Crystal & Space group & Case & measured & Theory & Remark & Calculated energy band gap [eV] \\
\hline
BiAlSe3 & No. 161 & - & - & HSE06@PBE & - & 1.51 \\
SnO & No. 64 & - & SnO (P4/nmm): band gap = 0.7 eV & HSE & - & 2.14 \\
Cd3PbS3Se & No. 156 & on the lattice of Cd3HgS3Se & - & HSE & - & 1.89 \\
Mo2S3Se & - & sheet, +1.5% uniaxial strain along a shortest lattice vector & - & GFN1-xTB (tight binding) & - & 1.16 \\
Ti2MoPtSi4 & Pm & +1% biaxial strain in the (001) plane & - & WC & - & 0.00 \\
fluorite ZrO2 & - & - & band gap = 5.8 eV (cubic fluorite, indirect) & HSE06@PBE & - & 5.32 \\
Cu4InBi & No. 216 & - & - & GGA-PBEsol & - & 0.00 \\
BiCl3 & - & 2D sheet & - & HSE & - & 4.30 \\
NbW2MoSe8 & No. 25 & -1% uniaxial strain along [001] & - & rev-vdW-DF2 & - & 0.00 \\
WMo3S8 & No. 187 & - & - & HSE06@PBE & - & 1.36 \\
HfTi3O8 & No. 21 & - & - & HSE & - & 3.75 \\
Ba4Nb2O9 & No. 176 & - & - & DFT-LDA & - & 3.56 \\
In2Al2S3Se & Pm & +0.75% biaxial strain in the (010) plane & - & GGA-PBEsol & - & 1.36 \\
Ge2SeTe & - & 2D sheet & - & PBE0@PBE & - & 1.66 \\
ScPb2NbO6 & No. 25 & -4.5% biaxial strain in the (010) plane & unstrained ScPb2NbO6 (alloy, Pm-3m): band gap = 3.2 eV (optical absorption edge) & B3LYP & - & 3.83 \\
Hf3Sn3N8 & P-6 & on the lattice of Ge3Sn3N8 & - & HSE & doubtful: a control may not isolate what it is meant to, or may not be quite as described & 2.41 \\